First-principles data

HgZn2Se3 (Cc), As on Se's site by the study of a defect (r²SCAN+rVV10, against HSE06's band edges, with one trapped carrier's self-interaction removed) → defect formation energy at mid-gap under the most favorable growth conditions 1.01 eV
RaTe3O9 (P21/m) by HSE06 hybrid DFT → formation enthalpy -1.3 eV/atom
cubic PdSe₂ by r2SCAN meta-GGA → atomic volume 20 Å³ per atom [expt.: PdSe2 (Pbca): volume 21.20 Å³/atom (diffraction)]
tetragonal Y₂BiO₂ (I4/mmm) by r²SCAN+rVV10 → formation enthalpy -3.0 eV/atom
tetragonal Ta₃Au (P4/nmm), (001) facet, slab: large by r2SCAN meta-GGA → r²SCAN adsorption energy of H -0.07 eV
ZnTe (F-43m) by HSE06+D3 → calculated band gap Eg 2.4 eV [expt.: band gap 2.26 eV (298 K)]
Pb15PtS32 (I4), (211) surface by r2SCAN meta-GGA (remark: may be polar) → specific surface energy 0.4 J m-2
2H-YCuO₂ by optB86b-vdW → atomic volume 15 Å³ per atom